{"compound": "Mn2IrGe", "space_group": "F-43m", "system": "As substituting for Ge, 1 in 8", "method": "r²SCAN", "remark": "doubtful: it includes the strain energy of another functional's geometry", "substitution energy [eV]": 0.60}
{"compound": "sodium hydride", "space_group": "I4/mmm", "system": "Ba atom occupying a Na lattice site, (001)-oriented, in-plane biaxial strain of +1%, 1 of 16 sites doped", "method": "GGA-PBEsol", "remark": "doubtful", "net spin moment of the cell [μB]": 1}
{"compound": "spinel zinc aluminum selenide", "method": "GGA-PBEsol", "volume [Å³ per atom]": 21.0, "expt.": "ZnAl2Se4 (I-4): volume 23.58 Å³/atom (diffraction)"}
{"compound": "Ga2Ta3", "space_group": "P4/mbm", "method": "optB88-vdW", "remark": "doubtful: it includes the strain energy of another functional's geometry", "formation energy [eV per atom]": -0.19}
{"compound": "SnGe2O6", "space_group": "C2", "method": "TPSS", "remark": "doubtful", "hole mass (harmonic mean over directions) [m_e]": 5.138}
{"compound": "Sb2SSeI2", "space_group": "P21/m", "method": "PET-OMat-S+D3(BJ) (machine-learned potential)", "formation energy [eV per atom]": -0.51}
{"compound": "VTiO4", "space_group": "Cmmm", "system": "(100) surface, 13.0 Å film", "method": "GGA-PBE", "mean distance to the nearest neighbour [Å]": 1.845, "distance between the film's outermost nuclei [Å]": 12.80, "shortest distance between two atoms [Å]": 1.748}
{"compound": "phosphorus", "system": "substitutional Ge in a sheet, 1 out of 32", "method": "GGA-PBEsol", "electron affinity [eV]": 5.28}